Calculated properties

- Na2AsPS4 [P1], +2% uniaxial strain along [001]: optB86b-vdW calculated smallest direct gap 1.471 eV
- α-TeO₂ [#92], +2.4% uniaxial deformation along [100], cell otherwise fixed: HSE12s+SOC calculated smallest direct gap 4.181 eV; vs experiment: unstrained TeO2 (alpha-TeO2 (paratellurite), P41212): smallest direct gap = 3.79 eV (powder, diffuse reflectance spectroscopy)